crystal; space group; case; theory; result; expt.
ordered Al0.25Ga0.75N; Pm; -; HSE06@PBE; calculated smallest direct gap 3.488 eV; Al0.25Ga0.75N (alloy, P63mc): band gap = 3.95 eV (film, 106 nm, 300 K, spectroscopic ellipsometry)
CdMg4SSe4; Imm2; -; DFT (PBEsol); orientationally averaged effective hole mass (harmonic average) 0.475 m0; -
CuSbPCl; P3m1; -; PBE+D3(BJ); "ρ_calc 5.120 g/cm³; average nearest-neighbor distance 2.545 Å; cell length a 3.723 Å; unit-cell parameter c 6.801 Å; avg. NN distance at the Cl site (3 neighbors) 2.515 Å"; -
TaNbCo4; P-6m2; no spin; DFT (PBEsol); "DOS near EF (about ±0.4 eV) 1.447 states/eV per atom; energy relative to the ferromagnetically initialized state 0.08 meV per Co atom"; -